crystal, space group, system, lab value, method, result
FeBr4, #65, -, -, HSE, highest spin magnetic moment among all atomic sites 2.735 μ_B
BC8 Ge, -, -, "Ge (Fd-3m): volume 22.64 Å³/atom (298 K, diffraction)", GGA-PBEsol, atomic volume 20.9 Å3/atom
RbLiH2I4, #23, -, -, r²SCAN, atomic volume 34.8 Å3/atom
La7In, Fm-3m, +1.5% uniaxial strain along [110], -, HISS, atomic volume 36.5 Å3/atom
ZnCd3Te4, #156, -, -, LDA, incompressibility 49 GPa
PdNi2InSb, P3m1, at 7.5 GPa, -, r²SCAN+rVV10, theoretical band gap 0.00 eV
NaIn2I3, #71, -1.5% biaxial strain parallel to (010), -, r²SCAN, maximum first-shell bond length around sodium 3.441 Å; out-of-plane strain ε⊥ for the (010) orientation 0.429 %
TiGaSi, #63, +1.2% biaxial strain parallel to (001), -, SevenNet-0 (machine-learned potential), energy difference ΔE with respect to the unstrained lattice 1.546 meV per atom; mean in-plane stress σ∥ (positive = tensile) 1.347 GPa
AuAlSnS4, I-4, -, -, GGA-PBEsol, frequency of the lowest Γ-point optical mode (negative values denote imaginary frequencies) 23.81 cm⁻¹
Nb2Pt, I4/mcm, at 6 GPa, -, LDA, average DOS within approximately ±0.2 eV of the Fermi level 0.958 states/eV per atom
Sr3BeN2O, #123, -, -, HSE, atomic volume 17.1 Å3/atom
ScPdSi, Pnma, -, "Debye temperature 354 K (orthorhombic TiNiSi type, calorimetric, heat capacity)", GGA-PBEsol, ΘD (elastic) 409.0 K
La3CuN, #123, -, -, r²SCAN, atomic volume 23.6 Å3/atom
Hf2SnZrSe8, #156, -, -, r²SCAN+rVV10, atomic volume 25.6 Å3/atom
Ta2AuZn, Cmm2, -, -, r²SCAN, theoretical band gap 0.00 eV
wolframite-type GaTaO4, -, "+2.4% (001) biaxial strain, out-of-plane dimension fixed", -, HSE, "theoretical direct gap Eg,dir 5.254 eV; energy difference ΔE with respect to the unstrained lattice 18.33 meV per atom; mean in-plane stress σ∥ (positive = tensile) 10.88 GPa"
CrCu3As2, #115, -, -, r²SCAN, atomic volume 14.4 Å3/atom
Al2GaP3Ge3S3, #157, -, -, HSE06+D3(BJ), ΔHf -0.50 eV/atom
InAl5P6, #146, -, -, LDA, conduction-band effective mass 0.32 m_0
FrBiF6, #148, -, -, SOGGA, conduction-band effective mass 1.01 m_0
HfTi5N6, #123, -, -, HSE, atomic volume 9.8 Å3/atom
chalcopyrite CuGaS2, #122, +1.5% biaxial strain parallel to (001), unstrained CuGaS2 (I-42d): volume 18.72 Å³/atom (diffraction), HSE, atomic volume 19.2 Å3/atom
YAu2Mg2, #139, -, -, PET-MAD-S 1.6 (machine-learned potential), frequency of the lowest Γ-point optical mode (negative values denote imaginary frequencies) 72.05 cm⁻¹
Cs3AuCl2, #139, -, -, rev-vdW-DF2, incompressibility 12 GPa